Compound, Symmetry, Functional, Atomic volume [Å^3/atom], experiment
Ni6GeSiB, No. 174, r2SCAN, 10.3, -
BeP2, No. 88, r2SCAN, 15.8, -
Pt2Se3, No. 166, rev-vdW-DF2, 20.2, -
NaTaSe2, No. 194, HSE06, 20.1, -
Cs2W3Mo3Te3Se3, No. 174, r²SCAN+rVV10, 27.6, -
Ta3Ru2, No. 12, r2SCAN, 16.0, -
MgCdS2, No. 26, HSE06, 24.0, -
V2S5, No. 1, r2SCAN, 21.2, -
Bi8Te9, No. 166, r²SCAN+rVV10, 35.0, volume 34.02 Å³/atom (diffraction)
KSbP2S6, P1, r2SCAN, 27.7, "KSbP2S6 (P21): volume 24.63 Å³/atom (293 K, diffraction)"
CuBe2AlS4, No. 82, r2SCAN, 16.3, -
Cu4Ge2HI4Cl, P-3m1, HSE06+D3, 24.2, -